AlSBr (space group P3m1) by HSE06+D3(BJ) (remark: doubtful: it includes the strain energy of another functional's geometry) => ΔH_f -1.35 eV atom⁻¹
InCoMn2 (space group P4mm) by DFT-PBEsol (remark: doubtful) => bulk modulus B 137 GPa
BeZnSe2 (space group I-42d), +3% [110]/[001] shear strain by DD-r2SCANH => theoretical band gap E_g 3.98 eV
BiCuOTe (space group P4/nmm), +1.5% [100] uniaxial strain, lateral dimensions fixed by rev-vdW-DF2 => theoretical band gap E_g 0.00 eV [experiment: unstrained BiCuOTe (P4/nmm): band gap 0.4 eV (optical measurement)]
Al4Ga2N3As3 (space group Cm), +1.6% strain applied along the [100] axis by DFT-PBEsol => mean atomic volume 16.1 Å³/atom
ordered Ge0.375Si0.625 (space group R3m) by DFT (r2SCAN) => mean atomic volume 21.1 Å³/atom
Al4NP2Bi (space group P-4m2) by PET-MAD-S 1.6 (machine-learned potential) => modulus of rigidity (Hill average) 34.29 GPa, Young's modulus E in the Hill approximation 90.28 GPa, elastic constant C11 120.0 GPa, elastic constant C12 59.55 GPa, elastic constant C13 65.96 GPa, elastic constant C33 114.6 GPa
In2MnS2Se2 (space group P1) by r2SCAN+rVV10 => maximum site-projected spin moment 4.339 μB
Rh2BaGeAs (space group I4mm), ε_biax = +1.5% in the (001) plane by hybrid DFT (HSE06) (remark: without LO-TO splitting) => highest optical phonon frequency at Γ 256 cm⁻¹
Zn4Cd3S6Se (space group R3m) by optB88-vdW (remark: doubtful: it includes the strain energy of another functional's geometry) => ΔH_f -0.80 eV atom⁻¹
PtPdGeSi (space group Pmc21) by MACE-MPA-0 (machine-learned potential) => ΔH_f -0.52 eV atom⁻¹
Rb2LiSb (space group Cmcm) by hybrid DFT (HSE06) => mean atomic volume 39.6 Å³/atom
Nb2TaTiN4 (space group P4mm), keeping the HfTaNb2N4 lattice by hybrid DFT (HSE06) => electronic density of states near the Fermi level (within about 0.2 eV) 0.383 states/eV per atom
KNaLiAs (space group R3m) by DFT-PBEsol => mean atomic volume 27.4 Å³/atom
ordered Mg0.5Hg0.5S0.25Se0.75 (space group P3m1) by hybrid DFT (HSE06) => ΔH_f -0.85 eV atom⁻¹
Zr3SnH (space group Pm-3m) by BEEF-vdW => lowest ω_opt(Γ) (< 0 if imaginary) 143.8 cm⁻¹
In2K3I5 (space group C2/m) by DFT (r2SCAN) => theoretical band gap E_g 2.73 eV
ordered Mg0.4Cd0.6Se0.6S0.4 (space group Cm) by SCAN+rVV10 => directionally averaged hole effective mass (harmonic mean) 0.443 m_0
Be4Si3CN8 (space group C2), -1.2% strain applied along the [001] axis by DFT-PBEsol => theoretical smallest direct gap 3.483 eV
PbPtAsO6 (space group P312) by hybrid DFT (HSE06) => mean atomic volume 12.3 Å³/atom
ordered RbLiTe0.5Se0.5 (space group Imma), +2% [001] uniaxial strain, lateral dimensions fixed by mBEEF => E_strained − E_unstrained 0.885 meV atom⁻¹, uniaxial tensile stress (negative in compression) 0.509 GPa
Cu2Si (space group P-62m) by DFT-PBEsol => lowest ω_opt(Γ) (< 0 if imaginary) 87.76 cm⁻¹, basal-plane ρ_e-ph at 300 K 15.08 micro-ohm cm, phonon-limited resistivity along the c axis at 300 K 16.47 micro-ohm cm, λ_ep 0.324, electronic mean free path ℓ at 300 K 11.23 nm
Cu2ZnGeTe4 (space group I-4), -1% uniaxial strain along [100] by HISS+SOC => theoretical band gap E_g 0.77 eV
VTa2CN2 (space group Pm) by r2SCAN+SOC => ΔH_f -0.90 eV atom⁻¹
AlCdIrTi (space group F-43m) by GW (G0W0@r2SCAN) => theoretical band gap E_g 0.61 eV
NiRuZrSi2 (space group I-4m2) by PBEsol+DMFT => maximum long-time d-shell magnetic moment in the paramagnetic phase 0.064 μB, largest equal-time local magnetic moment of any d shell 1.405 μB, quasiparticle mass enhancement 1/Z 1.096
Zr2HfLu (space group Cmmm), keeping the ScHfZr2 lattice by DFT-PBEsol => electronic density of states near the Fermi level (within about 0.2 eV) 1.331 states/eV per atom, mean Fermi velocity ⟨v_F⟩ 4.128 10⁵ m/s, Drude ħω_p (rms average over x, y and z) 5.740 eV, product of resistivity and electron mean free path, averaged over directions 6.995 10⁻¹⁶ Ω m²
Sr2PtO4 (space group Imma) by DFT (r2SCAN) => theoretical smallest direct gap 1.569 eV
B20 RuGe (space group P213), +1% uniaxial strain along [110], other dimensions held by DFT (r2SCAN) => lowest ω_opt(Γ) (< 0 if imaginary) 118.8 cm⁻¹
Ag3PS4 (space group P-43m), ε_biax = +1% in the (111) plane by SOGGA11 => lowest ω_opt(Γ) (< 0 if imaginary) 14.15 cm⁻¹
BaSi2 (space group P4332) by PET-OMAD-S (machine-learned potential) => v_L (polycrystal) 4.700 km/s, transverse elastic wave velocity in the polycrystal 2.774 km/s, Θ_D (elastic) 313.8 K [experiment: BaSi2 (Pnma): longitudinal speed of sound 4.1 km/s (measured sound velocity), Debye temperature 260 K]
FeLaSr2O6 (space group Fm-3m) by PBEsol+U (remark: not the ground state; without LO-TO splitting) => highest optical phonon frequency at Γ 699 cm⁻¹